Calculated properties

At the r2SCAN level, WTi2Ge6 (C222) ((001) plane strained biaxially by +1.5%) shows a longest W–X distance (X = first-shell neighbor) of 2.878 Å and a strain perpendicular to the (001) plane of -0.509 %.

According to LDA, ordered GaP0.25As0.75 (Amm2) has a formation energy per atom of -0.34 eV/atom.

According to r2SCAN, L11 CuNi (R-3m) ((0001) plane strained biaxially by -2.4%) (remark: doubtful) has a mean density of states in a window of roughly ±0.2 eV centred on EF of 0.741 states/eV per atom.

At the HSE06 level, Cd2PCl (P3m1) shows a theoretical band gap of 0.00 eV.

At the GFN1-xTB (tight binding) level, Ga2InP2As (I-4m2) shows a lowest optical-branch frequency at the BZ center (negative for an imaginary mode) of 61.41 cm-1.

At the SevenNet-l3i5 (machine-learned potential) level, AlAgPtRu2 (I4mm) shows a lowest optical-branch frequency at the BZ center (negative for an imaginary mode) of 67.39 cm-1.

According to PBE+D3(BJ), TiSeS (P-3m1) has a calculated density of 4.595 g/cc, an average nearest-neighbor distance of 2.475 Å, a length of lattice vector a of 3.411 Å, a lattice parameter c of 11.40 Å and a Ti-site bond length averaged over the 6 nearest neighbours of 2.475 Å.

At the MS2 level, a two-dimensional (2D) nanosheet of ordered PbS0.5Se0.5 (remark: doubtful) shows an electron affinity (EA) of 2.98 eV.

According to SCAN, PbCu2O2 (C2/c) (remark: doubtful) has a hole effective mass mh* harmonically averaged over directions of 1.721 mₑ.

At the r2SCAN level, ordered In0.2Ga0.4Al0.4N (Cm) shows a me* of 0.22 mₑ.

At the PW91 level, AlB2N2As (Cm) shows a mean density of states in a window of roughly ±0.2 eV centred on EF of 0.148 states/eV per atom.

According to PBE, Te (Pmma) has a mean density of states in a window of roughly ±0.2 eV centred on EF of 0.565 states/eV per atom and an energy difference ΔE with respect to the C2/m phase of 1.32 meV/atom.

According to PBE, a two-dimensional (2D) nanosheet of MoTiWS6 (in-plane uniaxial ε = +1%, ⊥ shortest lattice translation, other dimensions kept constant) has a theoretical min. direct gap of 0.286 eV.

According to HSE06@PBE, TlCsAs2F12 (P-1) ((001) in-plane biaxial strain of -3.6%, no out-of-plane cell relaxation) has a theoretical min. direct gap of 6.199 eV.

At the revPBE level, ordered W0.5Mo0.5N (P-3m1) shows a mean density of states in a window of roughly ±0.2 eV centred on EF of 0.451 states/eV per atom and an average band velocity magnitude at EF of 7.231 10⁵ m/s.

At the LDA level, ordered Hg0.5Zn0.5Se (P3m1) (38% unlike-species pairs, P3m1 ordering) (remark: doubtful: it includes the strain energy of another functional's geometry) shows a total energy with respect to the P3m1 configuration with 25% unlike-atom pairs of 0.136 meV/atom.

At the MACE-MPA-0 (machine-learned potential) level, ordered In0.6Al0.2Ga0.2P (Cm) shows a formation energy per atom of -0.34 eV/atom.

According to optB88-vdW, NbTa2Hf2C5 (R-3m) ((0001) plane strained biaxially by +1%) has a theoretical band gap of 0.00 eV.

According to PBEsol, PdCuAgCo (P3m1) ((0001) plane strained biaxially by +1.6%) has a net magnetization of 0.50 μB/atom.

According to rVV10, Ni3PtGe2Si2 (P4mm) has a mean density of states in a window of roughly ±0.2 eV centred on EF of 0.329 states/eV per atom.

According to CHGNet 0.3.0 (machine-learned potential), Mo2WTaSi8 (I-4m2) ((001) plane strained biaxially by +1%) has a volume of 14.0 Å^3/atom.

According to PBE, Rb2AuInI6 (Fm-3m) has a mean density of states in a window of roughly ±0.2 eV centred on EF of 0.236 states/eV per atom.

According to PET-MAD-S 1.6 (machine-learned potential), ordered CdSe0.5Te0.5 (P3m1) ((0001) plane strained biaxially by -1.5%) has a volume of 31.5 Å^3/atom.

According to PBE, BiLi6KO6 (R-3m) (ε_[1-100] = +1.5%, uniaxial) (remark: doubtful) has a hole effective mass mh* harmonically averaged over directions of 1.752 mₑ.

According to HSE06@PBE, Zn5MgO6 (P3m1) has a theoretical min. direct gap of 2.688 eV.

According to LDA, Ba2SbTaO6 (Fm-3m) has a length of lattice vector a of 8.404 Å, a calculated density of 7.535 g/cc, an average nearest-neighbor distance of 2.196 Å, a shortest center-to-vertex distance in the Ta coordination polyhedron of 1.968 Å and a longest Ta–X distance (X = first-shell neighbor) of 1.968 Å.

At the r2SCAN level, GaSc3O6 (R3) shows a me* of 1.89 mₑ.

At the rigid-ion Morse (force field) level, Cu2SrO2 (I41/amd) (remark: doubtful: it relaxed to a cell whose proportions differ from the given one's by over 8%) shows a volume of 13.7 Å^3/atom.

According to r2SCAN, ordered Hf0.25Zr0.75O2 (I-42m) has a volume of 11.2 Å^3/atom.

At the r2SCAN level, 4H-silicon carbide (P63mc) (initial symmetry P63mc, configuration 1) (remark: without LO-TO splitting) shows a highest Γ-point phonon frequency of 929 cm-1. As measured, SiC (3-layer polytype, F-43m) has a highest zone-centre phonon of 795 cm⁻¹ (Raman).

At the MEAM (force field) level, CoTi (Pm-3m) ((001) plane strained biaxially by -3%) (remark: not the ground state) shows an elastic strain energy of 20.75 meV/atom and a mean in-plane normal stress in the tension-positive convention of -8.058 GPa.

According to HSE06, HfSi2GeO8 (Pm) has a theoretical band gap of 5.45 eV.